In experiments on Cu3Sn (Pmmn), the density is 8.9 g/cm³ (orthorhombic Cu3Ti type). When Cu3Ti-type Cu3Sn is calculated with r2SCAN, the ρ_calc is 9.16 g/cm³, the signed distance to the hull of all other phases (positive above) is 32 meV/atom, the cohesive energy Ec is 3.70 eV/atom and the total DOS at the Fermi energy is 0.26 per eV per atom.

We ran r²SCAN+U on Ni2FeOsO6 (R3, #146) and found that its ρ_calc is 7.47 g/cm³ and its signed distance to the hull of all other phases (positive above) is 31 meV/atom.

We ran r2SCAN on a MnCoSi2(201) slab (P21, #4) and found that its surface energy σ is 1.82 J/m^2.

When Y2FeS4 (P-1, #2) is calculated with r²SCAN+rVV10, the maximum on-site magnetic moment is 3.37 Bohr magnetons, the spontaneous magnetization is 0.00 T and the magnitude of the spin polarisation of the Fermi-level density of states is 0.00 %.

When Cu4MgO3 (C2/c, #15) is calculated with r2SCAN, the computed minimum direct band gap is 0.57 eV.

We ran r²SCANh on NaCaAlIrO6 (P4/n, #85) and found that its cell volume per atom is 10.5 Å^3/atom.

In experiments on Si3N4 (P63), the formation enthalpy is -828 kJ/mol (powder, 298.15 K, fluorine combustion calorimetry). In experiments on Si3N4 (P63/m), the volume is 10.40 Å³/atom (295 K, diffraction). When willemite-II Si3N4 (I-43d, #220) (compare: structure) is calculated with RPBE, the V0 (RPBE) is 9.92 Å^3/atom and the formation energy computed using the RPBE functional is -0.777 eV/atom.

When the (10-11) surface of TaCoAs2 (P63/mmc) (no spin) is calculated with r2SCAN, the WF is 4.45 eV.